Simulation summary

formula & space group & case & experimental value & theory & remark & result \\
\hline
L12 FePt3 & Pm-3m & point defect Ru_Fe, 25% Ru & - & DFT (PBEsol) & not the ground state; doubtful & cell parameter a 3.861 Å; average of the 12 shortest interatomic distances from the doping site 2.738 Å; lattice volume change on a per-atom basis 0.584 % \\
orthorhombic NbTiO4 & Cmmm & - & - & DFT (PBEsol) & - & cell parameter a 6.620 Å; length of lattice vector b 6.754 Å; lattice constant c 2.956 Å; density 5.144 g cm⁻³; mean nearest-neighbour distance 1.982 Å; shortest interatomic distance 1.970 Å \\
monoclinic Al5Zn2 & C2/m & point defect In_Zn, under +1.5% of biaxial strain in the (001) plane ({311} on the underlying cubic axes), 1 in 10 & - & DFT (PBE) & - & cell parameter a 9.590 Å; length of lattice vector b 2.925 Å; lattice constant c 8.375 Å; average of the 12 shortest interatomic distances from the doping site 2.962 Å; lattice volume change on a per-atom basis 0.841 % \\
Ni & Fm-3m & Ag substituting for Ni, 1 in 27 & - & DFT (PBE) & - & cell parameter a 3.546 Å; average of the 12 shortest interatomic distances from the doping site 2.561 Å; lattice volume change on a per-atom basis 2.522 % \\
tetragonal LiBO2 & - & point defect Si_B, 1 in 8 & - & DFT (PBEsol) & - & cell parameter a 4.252 Å; lattice constant c 6.758 Å; average of the 4 shortest interatomic distances from the doping site 1.724 Å; lattice volume change on a per-atom basis 6.428 % \\
HfMoCo4 & F-43m & - & - & DFT (PBEsol) & - & cell parameter a 6.643 Å \\
monoclinic Al2Ga3As4Sb & Cm & - & - & DFT (PBEsol) & - & cell parameter a 7.080 Å; length of lattice vector b 4.091 Å; lattice constant c 16.89 Å \\
2H-GaSb & - & point defect Ge_Ga, 25% Ge & - & r2SCAN meta-GGA & - & cell parameter a 4.413 Å; lattice constant c 7.001 Å; average of the 4 shortest interatomic distances from the doping site 2.676 Å; lattice volume change on a per-atom basis 2.282 % \\
cubic TiSi & Fm-3m & - & TiSi (yeite, FeB type, Pnma): density = 4.24 g/cm³ (single crystal, calculated from EBSD cell and empirical formula) & DFT (PBEsol) & - & cell parameter a 5.037 Å; density 3.949 g cm⁻³; mean nearest-neighbour distance 2.518 Å; shortest interatomic distance 2.518 Å \\
LiCrS2 & C2/m & Ti substituting for Cr, 1 in 8 & - & DFT (PBEsol) & - & cell parameter a 5.825 Å; length of lattice vector b 3.425 Å; lattice constant c 5.985 Å; average of the 6 shortest interatomic distances from the doping site 2.429 Å; lattice volume change on a per-atom basis 0.078 % \\
monoclinic Sn2GeSiO8 & P2 & point defect Sb_Ge, 1 in 4 & - & DFT (PBEsol) & - & cell parameter a 4.556 Å; length of lattice vector b 5.509 Å; lattice constant c 4.971 Å; average of the 6 shortest interatomic distances from the doping site 1.991 Å; lattice volume change on a per-atom basis 2.830 % \\
trigonal TiOTe & P3m1 & point defect Bi_Ti, 1 in 9 & - & DFT (PBEsol) & - & cell parameter a 3.351 Å; lattice constant c 5.832 Å; average of the 3 shortest interatomic distances from the doping site 2.551 Å; lattice volume change on a per-atom basis 1.589 % \\
monoclinic Hf3CN2 & P2/m & point defect S_N (site 2 of 3), 1 in 8 & - & r2SCAN meta-GGA & - & cell parameter a 5.639 Å; length of lattice vector b 3.264 Å; lattice constant c 7.987 Å; average of the 6 shortest interatomic distances from the doping site 2.456 Å; lattice volume change on a per-atom basis 3.791 % \\
trigonal Al2CaSi2 & P-3m1 & point defect Ga_Al, 8.33% Ga & - & DFT (PBEsol) & - & cell parameter a 4.130 Å; lattice constant c 6.979 Å; average of the 4 shortest interatomic distances from the doping site 2.517 Å; lattice volume change on a per-atom basis -0.106 % \\
monoclinic Hf5C2N3 & C2/m & - & - & DFT (PBEsol) & - & cell parameter a 5.575 Å; length of lattice vector b 3.219 Å; lattice constant c 13.24 Å \\
chalcopyrite MgSiAs2 & I-42d & - & a = 5.908, c = 10.6 Å & DFT (PBEsol) & - & cell parameter a 5.936 Å; lattice constant c 10.62 Å; density 3.591 g cm⁻³; mean nearest-neighbour distance 2.425 Å; mean interatomic distance between silicon and its 4 nearest neighbouring atoms 2.361 Å \\
rhombohedral Sn2CGe & R3m & - & - & DFT-LDA & - & cell parameter a 3.859 Å; lattice constant c 19.66 Å; density 6.327 g cm⁻³; mean nearest-neighbour distance 2.294 Å; shortest interatomic distance 2.176 Å \\
tetragonal Zn2SSe & P-4m2 & - & - & DFT (PBE) & - & cell parameter a 3.951 Å; lattice constant c 5.588 Å \\
triclinic Ir3Te4Se4 & P-1 & - & - & DFT (PBEsol) & - & cell parameter a 6.098 Å; length of lattice vector b 6.148 Å; lattice constant c 6.267 Å \\
monoclinic GaIn2As3 & Cm & - & - & DFT (PBEsol) & - & cell parameter a 7.287 Å; length of lattice vector b 12.61 Å; lattice constant c 4.191 Å; density 5.526 g cm⁻³; mean nearest-neighbour distance 2.515 Å; mean interatomic distance between gallium and its 4 nearest neighbouring atoms 2.472 Å \\
monoclinic GeSi3O8 & P2/m & - & - & DFT (PBE) & - & cell parameter a 4.290 Å; length of lattice vector b 2.747 Å; lattice constant c 8.607 Å \\
tetragonal NbHf4C5 & I4/mmm & - & - & DFT (PBEsol) & - & cell parameter a 3.235 Å; lattice constant c 22.82 Å \\
trigonal AlInScN3 & P3m1 & - & - & DFT (PBEsol) & - & cell parameter a 3.120 Å; lattice constant c 7.601 Å; density 5.928 g cm⁻³; mean nearest-neighbour distance 2.170 Å; shortest interatomic distance 2.110 Å \\
monoclinic NbTiGe2Si2 & C2 & - & - & DFT (PBE) & - & cell parameter a 4.929 Å; length of lattice vector b 8.533 Å; lattice constant c 5.027 Å; density 6.162 g cm⁻³; mean nearest-neighbour distance 2.600 Å; interaxial angle β in the conventional cell 119.3 degrees \\